Calculated properties

[PET-OMAD-S+D3(BJ) (machine-learned potential)] willemite-II Si₃N₄, biaxially strained by +1% in the (001) plane: volume per atom = 10 Å^3/atom [measured: unstrained Si3N4 (P63/m): volume 10.39 Å³/atom (200 K, diffraction)]
[DFT-LDA] orthorhombic Ag₃Cu₂NiSn₂ (space group Pmm2): density of states within about 0.2 eV of the Fermi energy = 0.333 states/eV per atom
[r2SCAN meta-GGA] hexagonal Cu₂GaAlO₄ (space group P6̄m2): computed minimum vertical band gap = 2.241 eV
[PET-OMat-S (machine-learned potential)] SiC (space group P3m1), -1.5% biaxial strain in the (0001) plane: energy relative to the unstrained structure = 8.817 meV/atom, ⟨σ∥⟩ (tension positive) = -9.257 GPa
[DFT (PBEsol)] monoclinic Cu₂Ga₂S₃Se (space group Pc): mass density = 4.814 g/cm^3, mean nearest-neighbour distance = 2.289 angstrom, lattice parameter a = 6.515 angstrom, unit-cell parameter b = 7.575 angstrom, lattice constant c = 6.531 angstrom, angle β between the conventional lattice vectors a and c = 109.0 °
[PET-OMat-S (machine-learned potential)] Ru2Rh (space group Cmcm), -1.6% uniaxial strain along [100]: volume per atom = 14 Å^3/atom
[HSE03] rhombohedral Al₂S₃ (space group R3̄): computed E_gap = 3.0 eV [measured: Al2S3 (P61): band gap 4.1 eV]
[LAK] rhombohedral In₂Al₃As₅ (space group R3m), biaxially strained by +3% in the (0001) plane: mh* (harmonic average over directions) = 0.207 m_0, energy relative to the unstrained structure = 19.78 meV/atom, ⟨σ∥⟩ (tension positive) = 3.890 GPa
[DFT-LDA] cubic Laves phase CaAl₂, biaxially strained by +1% in the (001) plane: volume per atom = 20 Å^3/atom [measured: unstrained CaAl2 (Fd-3m): volume 21.49 Å³/atom (diffraction)]
[r2SCAN meta-GGA] monoclinic HfTiSe₄ (space group P2₁/m), ordered P21/m structure with 25% unlike-atom pairs (remark: doubtful: it includes the strain energy of another functional's geometry): relative energy vs. the P21/m ordering with 50% heteroatomic pairs = -4.692 meV/atom
[SCAN] ZnSnSb2 (space group I-42d), at 2 GPa: volume per atom = 30 Å^3/atom
[PET-MAD-S 1.6 (machine-learned potential)] trigonal Si₆CGe₅ (space group P3m1), biaxially strained by +1.5% in the (0001) plane: volume per atom = 20 Å^3/atom
[PET-MAD-S 1.6 (machine-learned potential)] trigonal Nb₂Mo₂CAs₃ (space group P3m1): Voigt–Reuss–Hill shear modulus = 121.7 GPa, Hill Young's modulus EH = 299.7 GPa, elastic tensor component C11 = 296.5 GPa, elastic tensor component C12 = 88.69 GPa, elastic tensor component C13 = 137.8 GPa, elastic tensor component C33 = 383.8 GPa
[PBE0@PBE] Si2GeO6 (space group C2): computed E_gap = 7.3 eV
[DFT-LDA] VWN2 (space group R-3m) (remark: doubtful): density of states within about 0.2 eV of the Fermi energy = 0.794 states/eV per atom, average vF = 3.622 10⁵ m/s
[DFT (PBE)] rhombohedral Li₂BiAsO₆ (space group R3): electron effective mass = 0.47 m_0
[GFN1-xTB (tight binding)] monoclinic W₄Se₇Te (space group Pm), biaxially strained by -0.8% in the (001) plane: volume per atom = 19 Å^3/atom
[PBE+U] triclinic LiCoP₂O₇ (space group P1): computed Eg sampled on the k-grid (possibly larger than the full-zone gap, set to 0 when less than 0.1 eV) = 1.25 eV
[WC] rhombohedral Zn₂GaIn₃O₈ (space group R3̄m): volume per atom = 12 Å^3/atom
[DFT (PBE)] trigonal CoAl₂ (space group P3̄m1), under 8 GPa pressure: density of states within about 0.2 eV of the Fermi energy = 0.593 states/eV per atom, spin polarization ratio near the Fermi energy = 0.24 %, largest single-site spin moment (m_max) = 0.407 Bohr magnetons
[DFT (PBEsol)] rhombohedral SrSm (space group R3̄m), at the lattice parameters of CaSm: density of states within about 0.2 eV of the Fermi energy = 5.177 states/eV per atom, average vF = 0.838 10⁵ m/s, spin polarization ratio near the Fermi energy = 81.59 %, largest single-site spin moment (m_max) = 5.887 Bohr magnetons
[DFT (PBEsol)] cubic Ru₅Cu₃ (space group Im3̄m): net magnetization = 0.4 μB/atom
[rigid-ion Morse (force field)] orthorhombic SnGe₂O₆ (space group C222) (remark: without LO-TO splitting): highest-frequency Γ mode without LO–TO splitting = 1037 cm-1
[DFT (PBEsol)] SnCd3Se2Te2 (space group C2/m): ΔHf = -0.4 eV/atom
[MACE-MPA-0 (machine-learned potential)] Ta4O5S5 (space group P-1) (remark: doubtful: it relaxed to a cell whose proportions differ from the given one's by over 8%): volume per atom = 23 Å^3/atom
[PET-OMAD-S (machine-learned potential)] trigonal Na₂BaMgPNO₈ (space group P3), under uniaxial strain of +1.2% in the [112̄0] direction: energy relative to the unstrained structure = 0.583 meV/atom, stress along the uniaxial loading direction (positive for tension) = 1.367 GPa
[DFT (PBE)] tetragonal In₃GaP₄ (space group P4̄m2), biaxially strained by +1.6% in the (001) plane: energy relative to the unstrained structure = 3.522 meV/atom, ⟨σ∥⟩ (tension positive) = 1.414 GPa
[DFT (PBE)] trigonal CsAg₃O₂ (space group P3̄m1): lattice parameter a = 5.801 angstrom, lattice constant c = 5.705 angstrom, mass density = 4.879 g/cm^3, mean nearest-neighbour distance = 2.360 angstrom, minimum distance from Cs to its nearest neighbors = 3.713 angstrom, maximum first-shell bond length around cesium = 4.068 angstrom
[DFT (PBE)] rutile GeO₂ (space group P4₂/mnm) (remark: without LO-TO splitting): highest-frequency Γ mode without LO–TO splitting = 786 cm-1 [measured: highest zone-centre phonon 870 cm⁻¹ (rutile, single crystal, B2g, Raman)]
[PET-OMAD-S (machine-learned potential)] InS, 2D sheet: in-plane ⟨Y2D⟩ = 50.48 N/m
[PW91] SbInSeTe₂, 2D sheet: computed E_gap = 0.6 eV
[PBE+D3] monoclinic SnSSe (space group P2/m), under uniaxial strain of +3% in the [001] direction (remark: without LO-TO splitting): highest-frequency Γ mode without LO–TO splitting = 290 cm-1